DFT results

- cubic Cl6Cs2Mn [Fm-3m, #225]: PBEsol net magnetic moment 0.33 μB per atom
- tetragonal Fe3MnPt2 [P4/mmm, #123]: WC net magnetic moment 2.05 μB per atom
- cubic Fe3S4 (iron(II,III) sulfide) [Fd-3m, #227]: LDA net magnetic moment 0.23 μB per atom
- orthorhombic FeNiPdPt [Pmmm, #47]: PBEsol net magnetic moment 1.15 μB per atom
- rhombohedral CrNaO2 [R-3m, #166], external pressure of 10 GPa: PBEsol net magnetic moment 0.74 μB per atom
- tetragonal CoCu2In3 [P4mm, #99], external pressure of 1.5 GPa: LDA net magnetic moment 0.01 μB per atom
- trigonal EuMg2Sb2 [P-3m1, #164], fixed CaMg2Sb2 cell: PBE net magnetic moment 1.40 μB per atom [observed: unstrained EuMg2Sb2 (trigonal CaAl2Si2-type, P-3m1): saturation moment per atom = 1.4 μB (single crystal, in a saturating field, 1.8 K, isothermal magnetization up to 5.5 T)]
- tetragonal BrFeInP [P4mm, #99]: r2SCAN net magnetic moment 0.68 μB per atom
- Fe3Co2Ni7 [Pmm2], +3.6% biaxial strain in the (001) plane: PBEsol net magnetic moment 1.33 μB per atom
- K4Cu3NiF12 [Im-3m]: PBE+U net magnetic moment 0.05 μB per atom
- tetragonal FeNaNb2O6 [P4/mmm, #123], fixed NaScNb2O6 cell: PBE net magnetic moment 0.32 μB per atom
- Bi2MnTe4, free-standing 2D crystal: rSCAN net magnetic moment 0.71 μB per atom
- tetragonal FeMnNi6 [P4/mmm, #123]: PBE net magnetic moment 1.25 μB per atom
- tetragonal B2CoFe [I-4m2, #119], -0.5% axial strain in the [100] direction: PBEsol net magnetic moment 0.37 μB per atom
- orthorhombic Ni2PdPt [Pmm2, #25]: PBE net magnetic moment 0.58 μB per atom
- orthorhombic NaFeF3 (sodium iron trifluoride) [Cmcm, #63], AFM, alternating (110) planes: PW91 net magnetic moment 0.00 μB per atom